{"compound": "RbNaHI", "space_group": "P4mm, no. 99", "system": "+2% [001] uniaxial strain", "method": "HSE06@PBE", "calculated smallest valence-to-conduction band gap at the same k-point [eV]": 4.593}
{"compound": "Mg3ZnCd2S3Se3", "space_group": "Cm, no. 8", "system": "+1.5% [010] uniaxial strain", "method": "DFT (r2SCAN)", "calculated smallest valence-to-conduction band gap at the same k-point [eV]": 2.199}
{"compound": "zirconium titanate", "space_group": "P-4m2, no. 115", "system": "at 20 GPa", "method": "GW (G0W0 from PBE)", "calculated smallest valence-to-conduction band gap at the same k-point [eV]": 4.064, "measured": "ZrTiO4 (alloy, Pbcn) at ambient pressure: band gap = 3.65 eV (diffuse reflectance at room temperature)"}
{"compound": "BeCd4Zn3Te8", "space_group": "Pm, no. 6", "system": "(100) in-plane biaxial strain of -2%", "method": "PBE0@PBE", "calculated smallest valence-to-conduction band gap at the same k-point [eV]": 2.688}
{"compound": "SiGeO4", "space_group": "P2_1/c, no. 14", "system": "+2.25% (001) biaxial strain, out-of-plane dimension fixed", "method": "HSE06@PBE", "calculated smallest valence-to-conduction band gap at the same k-point [eV]": 4.522}
{"compound": "B8 barium monoxide", "method": "r²SCAN+D4", "calculated smallest valence-to-conduction band gap at the same k-point [eV]": 2.909, "measured": "BaO (NaCl type, Fm-3m): smallest direct gap = 3.98 eV (single crystal, 2 K, direct gap at X point)"}
{"compound": "Al3In5O12", "space_group": "P1", "method": "PBE0@PBE", "calculated smallest valence-to-conduction band gap at the same k-point [eV]": 4.032}
{"compound": "W3MoS7Se", "space_group": "P3m1, no. 156", "system": "(0001) in-plane biaxial strain of +2%", "method": "DFT (LDA)", "calculated smallest valence-to-conduction band gap at the same k-point [eV]": 0.898}
{"compound": "BaCaZr2O6", "space_group": "P4/mmm, no. 123", "method": "DFT (PBE)", "calculated smallest valence-to-conduction band gap at the same k-point [eV]": 3.546}
{"compound": "lanthanum lutetium oxide", "space_group": "P3m1, no. 156", "system": "at 4 GPa", "method": "DFT (PBE)", "calculated smallest valence-to-conduction band gap at the same k-point [eV]": 4.465, "measured": "LaLuO3 (Pnma): optical gap = 5.6 eV (at an unstated temperature, on a single crystal)"}
{"compound": "CdHgSSe", "space_group": "Pmm2, no. 25", "method": "hybrid DFT (HSE06)", "calculated smallest valence-to-conduction band gap at the same k-point [eV]": 0.853}
{"compound": "Ga2AlP3", "space_group": "I-4m2, no. 119", "system": "(001) in-plane biaxial strain of +0.75%", "method": "HSE06@PBE", "calculated smallest valence-to-conduction band gap at the same k-point [eV]": 2.383}
{"compound": "P-gold monobromide", "method": "PBE+D4", "calculated smallest valence-to-conduction band gap at the same k-point [eV]": 1.511}
{"compound": "InGaPAs", "space_group": "P3m1, no. 156", "system": "at 3 GPa", "method": "DFT (PBE)", "remark": "doubtful: the gap is so narrow that the bands may be crossed or inverted", "calculated smallest valence-to-conduction band gap at the same k-point [eV]": 0.081}
{"compound": "CsRbLi4Cl6", "space_group": "C2/m, no. 12", "system": "+1% (001) biaxial strain, out-of-plane dimension fixed", "method": "HSE06@PBE", "calculated smallest valence-to-conduction band gap at the same k-point [eV]": 6.351}
{"compound": "YInSc5N7", "space_group": "Cm, no. 8", "system": "(001) in-plane biaxial strain of +2%", "method": "DFT (PBEsol)", "calculated smallest valence-to-conduction band gap at the same k-point [eV]": 1.002}
{"compound": "huntite-type YSc3B4O12", "method": "hybrid DFT (HSE06)", "calculated smallest valence-to-conduction band gap at the same k-point [eV]": 6.909}
{"compound": "WMo3O12", "space_group": "Pm, no. 6", "method": "DFT (r2SCAN)", "calculated smallest valence-to-conduction band gap at the same k-point [eV]": 2.605}
{"compound": "antifluorite beryllium carbide", "system": "[111] axis strained by -2.25%, remaining dimensions unchanged", "method": "DFT (r2SCAN)", "calculated smallest valence-to-conduction band gap at the same k-point [eV]": 4.474}
{"compound": "WMoSe4", "system": "atomically thin sheet", "method": "hybrid DFT (HSE06)", "remark": "doubtful: the gap is so narrow that the bands may be crossed or inverted", "calculated smallest valence-to-conduction band gap at the same k-point [eV]": 0.128}
{"compound": "calcium orthoplumbate", "space_group": "Pbam, no. 55", "method": "HSE06@PBE", "calculated smallest valence-to-conduction band gap at the same k-point [eV]": 2.992}
{"compound": "Rb2PtS2", "space_group": "Immm", "system": "+3% biaxial strain in the (001) plane, other dimensions held", "method": "HSE06@PBE", "calculated smallest valence-to-conduction band gap at the same k-point [eV]": 2.691}
{"compound": "Zn2Ga2O5", "space_group": "P6_3/mmc, no. 194", "system": "lattice fixed to that of Zn2In2O5", "method": "HSE06@PBE", "calculated smallest valence-to-conduction band gap at the same k-point [eV]": 2.232}
{"compound": "GeSi3O8", "space_group": "Immm, no. 71", "system": "+1.5% (001) biaxial strain, out-of-plane dimension fixed", "method": "DFT (PBE)", "calculated smallest valence-to-conduction band gap at the same k-point [eV]": 2.725}
{"compound": "TiZr2S6", "system": "sheet", "method": "HSE03", "calculated smallest valence-to-conduction band gap at the same k-point [eV]": 1.292}
{"compound": "ZrGeSi2O8", "space_group": "Pm, no. 6", "method": "GW (G0W0 from PBE)", "calculated smallest valence-to-conduction band gap at the same k-point [eV]": 3.410}
{"compound": "Sr2SiCO6", "space_group": "R32", "method": "HSE06@PBE", "calculated smallest valence-to-conduction band gap at the same k-point [eV]": 5.235}
{"compound": "YInN2", "space_group": "C2/m, no. 12", "method": "DFT (r2SCAN)", "calculated smallest valence-to-conduction band gap at the same k-point [eV]": 0.884}
{"compound": "YSc2AlN4", "space_group": "I-4m2, no. 119", "system": "+1.5% [100] uniaxial strain", "method": "DFT (PBE)", "calculated smallest valence-to-conduction band gap at the same k-point [eV]": 0.422}
{"compound": "Ga3TeS2", "system": "atomically thin sheet", "method": "HSE06@PBE", "calculated smallest valence-to-conduction band gap at the same k-point [eV]": 2.386}
{"compound": "Zn4SiGe3N8", "space_group": "P1, no. 1", "system": "+2.4% [010] uniaxial strain", "method": "PBE0@PBE", "calculated smallest valence-to-conduction band gap at the same k-point [eV]": 4.059}
{"compound": "Sb2SeTe2", "system": "sheet, -0.5% uniaxial strain along a shortest lattice vector", "method": "GLLB-SC", "calculated smallest valence-to-conduction band gap at the same k-point [eV]": 1.450}